Simulation summary

Crystal; Symmetry; Case; Method; Remark; Result; experiment
TaGaP; P-62m; +1.5% uniaxial strain along [0001]; r2SCAN; -; density of states N(E) averaged over approximately EF ± 0.2 eV 0.446 states/eV per atom; -
NbW3Se8; Pmm2; -; r2SCAN+rVV10; doubtful; density of states N(E) averaged over approximately EF ± 0.4 eV 0.247 states/eV per atom; -
HgMn₂SeTe₂; #156; -; PBEsol; not the ground state; E_f -0.02 eV per atom; -
Pd₄ZrCaP₄; #12; ε_biax = +1% in the (100) plane, all other strains zero; PW91; -; density of states N(E) averaged over approximately EF ± 0.2 eV 0.350 states/eV per atom; -
MnMo; #65; uniaxial strain ∥ [100]: +0.5%; PBEsol; -; calculated bandgap energy 0.00 eV; -
InSe; -; two-dimensional structure, +2% equibiaxial in-plane strain; PBE; -; lowest zone-center optical phonon frequency (negative if imaginary) 39.15 cm^-1; -
WTaO₄; #187; under biaxial strain of +1.5% in the (0001) plane; rVV10; -; lattice strain perpendicular to the (0001) planes -0.823 %; -
Fe₅Mn₃; #35; at 9 GPa; MEAM (force field); -; cell volume per atom 11.4 Å³ per atom; -
TiFeLa₂O₆; #225; -; PBEsol; -; net magnetization 0.40 μB/atom; -
ZrHfO₄; #115; -; HSE06@PBE; -; calculated bandgap energy 6.27 eV; -
AlGa₅N₄P₂; #8; ε_biax = +2% in the (001) plane, all other strains zero; MACE-MPA-0 (machine-learned potential); -; "E(ε) − E(0) 7.381 meV/atom; half-trace of the in-plane stress tensor (compression negative) 4.009 GPa"; -
MgGeO3; C2/m; +1.5% biaxial strain in the (001) plane; SevenNet-l3i5 (machine-learned potential); -; "E(ε) − E(0) 0.819 meV/atom; half-trace of the in-plane stress tensor (compression negative) 0.793 GPa"; -
AlNaSiO₄; #173; -; SevenNet-l3i5 (machine-learned potential); -; lowest zone-center optical phonon frequency (negative if imaginary) -60.13 cm^-1; -
CrMoW₂N₄; #164; uniaxial strain ∥ [0001]: -2%; PBEsol; doubtful; cell volume per atom 9.4 Å³ per atom; -
Nb₂ZrHfO₈; #3; -; r2SCAN; -; calculated bandgap energy 0.00 eV; -
orthorhombic perovskite CaCsI₃; -; -; revPBE; -; me* 0.79 m_0; -
Cu₃NiPt₂; #164; -; MACE-MPA-0 (machine-learned potential); without LO-TO splitting; maximum zone-center phonon frequency (no LO-TO splitting) 240 cm^-1; -
SnGeTe₂; #8; under biaxial strain of +2.25% in the (001) plane; PBE; -; "E(ε) − E(0) 4.538 meV/atom; half-trace of the in-plane stress tensor (compression negative) 1.010 GPa"; -
Al₃GaIn₂P₆; #8; uniaxial strain ∥ [010]: +2%; PBEsol; -; "maximum distance from Ga to its first-shell neighbors 2.412 Å; strain averaged over the two transverse directions -0.538 %"; -
β-SnSe; Cmcm; -0.8% uniaxial strain along [001]; rev-vdW-DF2; -; "cell parameter a 4.281 Å; cell length b 11.76 Å; length of lattice vector c 4.239 Å; volumetric mass density 6.150 g/cm³; ⟨dNN⟩ 2.742 Å; shortest bond length from Sn to its first coordination sphere 2.742 Å"; unstrained SnSe (orthorhombic, Pnma): density = 6.18 g/cm³
stannite ZnCu₂GeS₄; -; -; PBEsol; -; "volumetric mass density 4.512 g/cm³; ⟨dNN⟩ 2.263 Å; cell parameter a 5.248 Å; length of lattice vector c 10.51 Å; average Zn-site bond length (4 nearest neighbors) 2.333 Å"; density = 4.354 g/cm³ (stannite, 300 K, X-ray), a = 5.342 Å (reported as stannite, Cu/Zn disorder likely, X-ray diffraction)
Sb₃B₅N₈; #25; at 1 GPa; LDA; -; density of states N(E) averaged over approximately EF ± 0.4 eV 0.314 states/eV per atom; -
wurtzite GaAs; #186; uniaxial strain ∥ [0001]: +1.2%; GW (G0W0 from PBE); -; calculated Eg^dir 0.841 eV; unstrained GaAs (cubic, F-43m): band gap = 1.4 eV (298 K)
Na2GeO3; Cmc21; -; PBEsol; -; maximum distance from O to its first-shell neighbors 1.836 Å; -
polar orthorhombic HfO₂; #29; under biaxial strain of -1.5% in the (001) plane; CHGNet 0.3.0 (machine-learned potential); -; cell volume per atom 11.1 Å³ per atom; unstrained HfO2 (P21/c): volume = 11.53 Å³/atom (diffraction)
AlBP2; C2/m; at 8 GPa; rev-vdW-DF2; -; "cell parameter a 10.61 Å; cell length b 3.196 Å; length of lattice vector c 7.069 Å; volumetric mass density 3.035 g/cm³; ⟨dNN⟩ 1.966 Å; shortest bond length from B to its first coordination sphere 1.900 Å"; -
TaSn₂LaO₆; #12; -; MACE-MPA-0 (machine-learned potential); -; "GH 39.52 GPa; Young's modulus (Voigt–Reuss–Hill average) 102.8 GPa"; -
SnTiPb₂O₆; #25; -; PBEsol; -; "lowest zone-center optical phonon frequency (negative if imaginary) -35.00 cm^-1; mean clamped-ion dielectric constant 6.479"; -
cubic perovskite ZrPbO₃; -; optimization started from an orthorhombic Pmmm cell; LDA; doubtful: it includes the strain energy of another functional's geometry; E_f -2.82 eV per atom; -
ReSTe; #187; -; PBE+D3(BJ); -; "C33 68.93 GPa; C44 26.06 GPa"; -
NiFeLi₂F₆; #2; -; PBE+U; -; net magnetization 0.20 μB/atom; -
Zr₃HfN₄; #187; -; rVV10; doubtful: it includes the strain energy of another functional's geometry; E_f -1.72 eV per atom; -